Simulation summary

1. tetragonal hydrogen (I4/mmm, no. 139), +2.4% [001] uniaxial strain: PET-MAD-S 1.6+D3(BJ) (machine-learned potential) E(ε) − E(0) 0.168 meV atom⁻¹, stress along the uniaxial loading direction (positive for tension) 0.091 GPa
2. In2TeS (Fmmm), +1% biaxial strain in the (100) plane: r2SCAN cell volume per atom 30.7 A^3/atom
3. cubic perovskite barium zirconate, ε = +2% along [111], all other strain components zero: RPBE theoretical minimum direct band gap 3.280 eV; vs measured: unstrained BaZrO3 (cubic perovskite, Pm-3m): smallest direct gap = 4.89 eV (UV-visible transmittance)
4. tetragonal HgI4Mg (P-4m2, no. 115), ε_biax = +1.5% in the (001) plane: HSE06@PBE theoretical band gap 2.65 eV
5. monoclinic nickel phosphorus trisulfide (C2/m, no. 12): PBE maximum local spin moment 1.105 μB; vs measured: ordered moment = 1.05 μB (monoclinic layered honeycomb, for Ni, quoted from earlier experiment)
6. PbBi2Te4, sheet: PET-OMat-S (machine-learned potential) E_form -0.28 eV per atom
7. trigonal Ga3InSe4 (P3m1, no. 156): SevenNet-0+D3(BJ) (machine-learned potential) cell volume per atom 26.0 A^3/atom
8. hexagonal MoSe4W (P-6m2, no. 187), ε_biax = +1.5% in the (0001) plane: PBE+D3(BJ) cell parameter a 3.329 angstrom, c lattice constant 12.68 angstrom, density 8.127 g cm⁻³, mean distance to the closest neighbouring atom 2.542 angstrom, d_min(Mo–first shell) 2.538 angstrom, first-shell Mo bond distance (max.) 2.538 angstrom
9. ZnMnS2 (Cm): PBEsol cell volume per atom 19.5 A^3/atom
10. cubic KNaSe (F-43m, no. 216), fixed RbNaSe cell: HSE06@PBE theoretical minimum direct band gap 2.598 eV
11. cubic CaO3W (Pm-3m, no. 221): r2SCAN bulk modulus B0 216 GPa
12. tetragonal GeO6PbTi2 (P4mm, no. 99): HSE06 theoretical minimum direct band gap 3.631 eV
13. tetragonal HfO8TiZr2 (P-42m, no. 111), ε = -3% along [001], all other strain components zero: optB88-vdW E(ε) − E(0) 13.58 meV atom⁻¹, stress along the uniaxial loading direction (positive for tension) -13.25 GPa
14. hexagonal C2GeSi (P6_3mc, no. 186), fixed TiSiC2 cell: PBEsol theoretical minimum direct band gap 3.048 eV
15. Ti4VN5 (R-3m), +1.5% biaxial strain in the (11-20) plane: r2SCAN cell volume per atom 9.5 A^3/atom
16. monoclinic N3TiZr2 (C2/m, no. 12): PBE (remark: doubtful: it includes the strain energy of another functional's geometry) total energy with respect to the P21/m-ordered phase -3.506 meV atom⁻¹
17. cubic Ni3Sb (Pm-3m, no. 221): PBEsol density of states within about 0.2 eV of the Fermi energy 0.875 states/eV per atom, mean Fermi velocity ⟨vF⟩ 2.666 10⁵ m/s, Hill-averaged shear modulus GH 70.45 GPa, VRH Young's modulus 188.3 GPa, stiffness matrix element C11 274.0 GPa, stiffness matrix element C12 150.2 GPa
18. monoclinic Mo4S6SeTe (Pm, no. 6): PBE+D3(BJ) E_form -0.85 eV per atom
19. RuNiSi2 (P21): PET-OMat-S (machine-learned potential) lowest ω_opt(Γ) (< 0 if imaginary) 132.9 cm⁻¹
20. tetragonal Br6Cs2CuSb (P4/mmm, no. 123): PBEsol E_form -1.13 eV per atom
21. PdNi7Ge7Si (Pm), -1.6% biaxial strain in the (001) plane: PBEsol density of states within about 0.4 eV of the Fermi energy 0.360 states/eV per atom
22. tetragonal CdCu2O6Sn3 (P4mm, no. 99), ε_biax = -2.25% in the (001) plane: r2SCAN+rVV10 theoretical band gap 0.00 eV
23. tetragonal As2Ga3Sb (I-4m2, no. 119), fixed Al3As2Sb cell: r2SCAN Hill-averaged shear modulus GH 40.75 GPa, VRH Young's modulus 100.2 GPa, stiffness matrix element C11 122.5 GPa, stiffness matrix element C12 20.58 GPa, stiffness matrix element C13 41.93 GPa
24. trigonal zinc silicon nitride (P3m1, no. 156): PBE effective mass of electrons 0.22 m₀
25. tetragonal CNNbZr (P4/mmm, no. 123), -1% [001] uniaxial strain: r2SCAN cell volume per atom 11.7 A^3/atom
26. monoclinic O8Ti3Zr (C2/m, no. 12), (001) in-plane biaxial strain of +2%, no out-of-plane cell relaxation: LDA mean distance to the closest neighbouring atom 1.971 angstrom, d_min(Zr–first shell) 2.087 angstrom, first-shell Zr bond distance (max.) 2.087 angstrom
27. monoclinic AlCd2Ru (Pm, no. 6): MACE-MPA-0 (machine-learned potential) E_form 0.03 eV per atom
28. rhombohedral lanthanum scandate (R-3c, no. 167), under 4 GPa: PBEsol cell volume per atom 12.7 A^3/atom; vs measured: LaScO3 (Pnma) at ambient pressure: volume = 13.31 Å³/atom (diffraction)
29. rhombohedral LaRbS2 (R-3m, no. 166): HSE06@PBE theoretical band gap 3.55 eV; vs measured: LaRbS2 (R-3m): band gap = 3.84 eV (doped, band edge in photoluminescence excitation)
30. orthorhombic beryllium silicon nitride: PBEsol density 3.242 g cm⁻³, mean distance to the closest neighbouring atom 1.745 angstrom, cell parameter a 4.973 angstrom, cell length b 5.740 angstrom, c lattice constant 4.673 angstrom, mean distance d_avg of the 4 nearest atoms from the Be site 1.765 angstrom; vs measured: density = 3.24 g/cm³ (298 K, X-ray), a = 2.869, c = 4.668 Å (mean value; basic cell, superstructure ignored, on the paper's own axes)
31. tetragonal CuTi (P4/nmm, no. 129), (001) in-plane biaxial strain of -4.5%, no out-of-plane cell relaxation: r2SCAN density of states within about 0.2 eV of the Fermi energy 0.496 states/eV per atom, mean Fermi velocity ⟨vF⟩ 4.644 10⁵ m/s
32. Sb2SeTe2, 2D form, strained -0.5% along both in-plane axes: HSE06@PBE theoretical minimum direct band gap 1.272 eV